Calculated properties

1. Ba2SrAl2As4 (barium strontium aluminum arsenide) in C2/m: hybrid DFT (HSE06) calculated Eg 0.68 eV
2. Bi2Ga2Te3S3 in Pm, at the lattice parameters of Bi2In2Te3S3: r2SCAN+D3(BJ) calculated Eg 0.31 eV
3. Mg6Si2NF in Fm-3m, +1.6% biaxial strain parallel to (111), zero out-of-plane strain: SG4 calculated Eg 0.00 eV
4. bismuthinite (Bi2S3), external pressure of 2 GPa: HSE06+D3(BJ) calculated Eg 1.86 eV [experiment: Bi2S3 (orthorhombic, Pnma) at ambient pressure: band gap 1.3 eV]
5. Cd2CoPtN (cadmium cobalt platinum nitride) in P4/mmm: revTPSS calculated Eg 0.00 eV
6. CsO4Cl in P42/nmc: r2SCAN+D4 calculated Eg 6.38 eV
7. Ti3Pd5 in P4/mmm, +2.4% uniaxial strain along [100]: HSE03 calculated Eg 0.00 eV
8. BiSeO in I4/mmm: DFT (PBEsol) calculated Eg 0.29 eV
9. Ag2Li2TiS4 (silver lithium titanium sulfide) in I-42m, under uniaxial strain of +2% in the [001] direction: hybrid DFT (HSE06) calculated Eg 3.00 eV
10. ScTlSe2O8 in P-3m1, on the lattice of ScTlS2O8: DFT (PBEsol) calculated Eg 3.42 eV
11. SrCu2O3 (strontium copper oxide) in Pmmn, +1.6% biaxial strain parallel to (010), zero out-of-plane strain: DFT-LDA calculated Eg 0.00 eV
12. MgPt2Ni in P4/mmm, spins alternating (001) planes: DFT (r2SCAN) calculated Eg 0.00 eV